Computed values

With PBEsol, we obtain for monoclinic PbCaNa2O4 (P2/m) an E_form of -1.77 eV atom⁻¹.

With r2SCAN+rVV10, we obtain for monoclinic Mo2RbSbO8 (Cc) a density ρ of 5.19 g/cm3, an energy relative to competing phases of 14 meV per atom and an E_coh per atom of 5.25 eV atom⁻¹.

With r2SCAN+D4, we obtain for Cu2ZrCl6 (R-3) a density ρ of 3.46 g/cm3 and an energy relative to competing phases of 18 meV per atom.

With r2SCAN+rVV10, we obtain for tetragonal AuRb2F (I4/mcm) a theoretical Kane energy parameter of the lowest vertical band-to-band transition of 5.90 eV and a theoretical optical absorption edge minus bandgap of 0.00 eV.

With r2SCAN, we obtain for L12 hafnium trialuminide a phonon-limited resistivity at 300 K along the most conductive direction (r2SCAN) of 8.19 μΩ-cm, a resistivity anisotropy ρ_max/ρ_min (r2SCAN) of 1, a Ziman resistivity ρ_e-ph at T = 77 K (r²SCAN) of 0.99 μΩ-cm, a phonon-limited temperature coefficient of resistivity α (r2SCAN, 300 K) of 0.385 % per K, a Drude momentum relaxation time at T = 300 K calculated with r²SCAN of 11.2 fs and a Drude plasma frequency calculated with r2SCAN of 7.31 eV.

With HSE06, we obtain for Cd4BeS5 (I-4) a theoretical VBM–CBM gap of 2.59 eV.

With the Bethe-Salpeter equation (on r2SCAN's bands), we obtain for cubic ordered Mg0.5Zn0.5O (F-43m) (gap: G0W0) a BSE binding energy of the lowest singlet exciton of 0.319 eV, a first bright exciton energy above S_1 of 0.000 meV, an offset above S_1 of the lowest singlet exciton that is not optically dark of 0.000 meV, a total oscillator strength of the lowest bright exciton of 1.20 per nm³, a polarization-maximized oscillator strength of the lowest bright excitonic transition of 1.2 per nm³ and a ΔE_ST of 30.5 meV.

Calculations on trigonal HfMgCu2Se4 (P-3m1) with r2SCAN yield a mean atomic volume of 20.8 Å^3/atom.

With PBEsol, we obtain for Li2CaCu2As2 (R-3m) a mean atomic volume of 16.3 Å^3/atom.

With PBEsol, from the optical spectrum, we obtain for tetragonal Ru2TiMg2 (I4/mmm) (wavelength: 633, thickness: 10) a plasma frequency of the Drude term of 4.15 eV.

Calculations on tetragonal rubidium tetrafluoroaluminate (RbAlF4) (P4/mmm) with r2SCAN yield an E_form of -3.64 eV atom⁻¹.

With r2SCAN+rVV10, we obtain for Cs3Ag3As2 (R-3m) a theoretical Kane energy parameter of the lowest vertical band-to-band transition of 1.07 eV and a theoretical optical absorption edge minus bandgap of 0.18 eV.

With r2SCAN+rVV10, we obtain for trigonal BiSbAs (P3m1) an E_form of -0.01 eV atom⁻¹.

With r2SCAN, we obtain for trigonal Hg2PbF6 (P-3m1) a density ρ of 8.77 g/cm3, an energy relative to competing phases of 8 meV per atom and an E_coh per atom of 2.93 eV atom⁻¹.

With r2SCAN, we obtain for Ti(SCN)2S (P1) an electronic contribution to the dielectric constant of 5.68.

Calculations on Na6MgCl8 (Fm-3m) with HSE06 yield a theoretical smallest direct gap of 6.66 eV.

With r2SCAN+rVV10, we obtain for monoclinic InBaKBr4 (Cc) a max. Brillouin FOM (n⁷p²/ρv) of 812.5 10⁻⁹ m² s/kg, a pressure coefficient of the mean refractive index of 39.12 10⁻³ per GPa, a highest photoelastic stress coefficient of 39.3 per TPa and a highest AO figure of merit for longitudinal acoustic waves of 66.53 10⁻¹⁵ s³/kg.

Calculations on tetragonal RuLaSi3 (I4mm) with r2SCAN yield a density ρ of 5.94 g/cm3, an energy relative to competing phases of 4 meV per atom, an E_coh per atom of 5.58 eV atom⁻¹ and a density of states at the Fermi energy of 0.37 per eV per atom.

With r2SCAN, we obtain for orthorhombic samarium scandate (SmScO3) (Pnma) (remark: without LO-TO splitting) a maximum zone-center phonon frequency (no LO-TO splitting) of 668 1/cm. Measurements on SmScO3 (Pnma) find a highest zone-centre phonon of 665 cm⁻¹ (295 K, polarized Raman).

With r2SCAN, we obtain for hexagonal GaMgCa (P-62m) a flat-surface absorptance averaged over the solar spectrum of 36 %, a Q_LSP (−ε′/ε″) at 300 nm of 0.94, a power reflection coefficient at 300 nm of 57 %, a visible light transmittance of a film 10 nm thick of 25 % and a 300 nm reflectivity contrast between light polarizations of 2 points.

Calculations on Mg4Rh7As6 (Im-3m) with r2SCAN yield a magnetic moment of 0.00 μ_B/atom.

With r2SCAN+rVV10, we obtain for orthorhombic Li2GeTe2 (Pmn2_1) (gap: HSE06, wavelength: 1550, thickness: 500) a theoretical Kane energy parameter of the lowest vertical band-to-band transition of 4.04 eV.

Calculations on orthorhombic Li2B (Cmcm) with r2SCAN yield an E_form of -0.13 eV atom⁻¹.

With r2SCAN, we obtain for cubic AgS2 (Pa-3) a magnetic moment of 0.00 μ_B/atom.